First-principles data

According to rev-vdW-DF2, WReS4 [P-6m2] has a net magnetization of 0.06 Bohr magnetons per atom. At the LDA level, PdNi2 [P-3m1] shows a net magnetization of 0.54 Bohr magnetons per atom. In the lab, NiFe (alloy, Fm-3m) shows a saturation moment per atom of 1.64 μB (magnetic induction). At the LDA (VWN) level, L10 NiFe [P4/mmm] shows a net magnetization of 1.55 Bohr magnetons per atom. According to LDA, CsMn2P2 [I4/mmm] (AFM stacking of FM (110) layers) has a net magnetization of 0.00 Bohr magnetons per atom. At the PBEsol level, CdNiO2 [P3m1] (using the CdZnO2 cell parameters) shows a net magnetization of 0.50 Bohr magnetons per atom. According to PBE, ZrMn2 [Fd-3m] (using the ZrV2 cell parameters) has a net magnetization of 0.66 Bohr magnetons per atom. As measured, MnGe (P213) has a saturation moment per atom of 0.95 μB (B20, in a saturating field, 5 K, approximate; field-induced technical saturation above about 13 T, helimagnet, magnetization curves). According to rev-vdW-DF2, B20-type manganese monogermanide has a net magnetization of 0.97 Bohr magnetons per atom. At the r²SCAN level, Pb2CuTeO6 [I4/m] ((001)-plane biaxial strain: +1%) shows a net magnetization of 0.10 Bohr magnetons per atom. At the PBEsol level, TaFeGe [P-62m] (spins alternating (0001) planes) shows a net magnetization of 0.00 Bohr magnetons per atom. At the revPBE level, RuCoNi2Al4 [R-3m] shows a net magnetization of 0.15 Bohr magnetons per atom. In the lab, FeCl2 (R-3m) shows a saturation moment per atom of 1.467 μB (single crystal, in a saturating field, 4.2 K, saturation magnetisation above the metamagnetic transition). According to LDA (VWN), FeCl2 [R-3m] has a net magnetization of 1.33 Bohr magnetons per atom. At the revTPSS level, TiV2TaO8 [Pm] (using the TiNb2TaO8 cell parameters) shows a net magnetization of 0.25 Bohr magnetons per atom. According to optB86b-vdW, YMn3Nb3Ge6 [P6mm] (+1.6% biaxial strain parallel to (0001), zero out-of-plane strain) has a net magnetization of 0.46 Bohr magnetons per atom. At the r²SCAN level, Zn2V3FeO8 [C2/m] shows a net magnetization of 0.21 Bohr magnetons per atom. At the PBE level, Mn5SnGe2 [Pbam] shows a net magnetization of 1.44 Bohr magnetons per atom. At the r²SCAN level, MgTl2CrF7 [Ima2] shows a net magnetization of 0.27 Bohr magnetons per atom. According to LDA, ordered In0.5Al0.5MnSn [P4mm] (AFM stacking of FM (110) layers) has a net magnetization of 0.00 Bohr magnetons per atom. When Co (Im-3m) is measured, the saturation moment per atom is 1.41 μB (bcc). At the MS2 level, bcc cobalt shows a net magnetization of 1.86 Bohr magnetons per atom. At the r²SCAN level, Mn3IrAl3Sn [P-6m2] shows a net magnetization of 1.24 Bohr magnetons per atom. At the PW91 level, Bi2MnFeO6 [P4/mmm] (P = 8 GPa) shows a net magnetization of 0.65 Bohr magnetons per atom. According to PBE+U, AgVO2F2 [P2_1/m] has a net magnetization of 0.00 Bohr magnetons per atom. At the r²SCAN level, Cr2Si [P-3m1] (-2.4% biaxial strain in the (11-20) plane) (remark: doubtful) shows a net magnetization of 0.66 Bohr magnetons per atom. At the TPSS level, iron(III) niobate [I-4m2] (remark: not the ground state) shows a net magnetization of 0.83 Bohr magnetons per atom. At the LDA level, TiNbCo4 [F-43m] ((001)-plane biaxial strain: +0.75%) shows a net magnetization of 0.00 Bohr magnetons per atom. At the PBEsol level, FeNiB [Ima2] (uniaxial strain ∥ [010]: -2.4%) shows a net magnetization of 0.66 Bohr magnetons per atom. At the r²SCAN level, MnFePtNi [P4mm] shows a net magnetization of 2.05 Bohr magnetons per atom. According to r²SCAN, MgMnTe2 [P-4m2] (uniaxially strained by +2.4% along [001], zero transverse strain) has a net magnetization of 0.00 Bohr magnetons per atom. At the PBE level, a sheet of NiBr2 shows a net magnetization of 0.67 Bohr magnetons per atom. In experiments on FeCoMnNi (fcc, Fm-3m), the saturation moment per atom is 0.19 μB (as-cast, not at 0 K). At the PBEsol level, FeCoMnNi [Pmmm] (remark: not the ground state) shows a net magnetization of 1.08 Bohr magnetons per atom. At the PBE+D3(BJ) level, W3VS8 [P-6m2] (-0.75% biaxial strain in the (0001) plane) shows a net magnetization of 0.06 Bohr magnetons per atom. At the PBE+U level, RbCrPbO4 [Pnma] shows a net magnetization of 0.14 Bohr magnetons per atom. At the HSE06 level, ZrTi3VN5 [I4mm] shows a net magnetization of 0.15 Bohr magnetons per atom.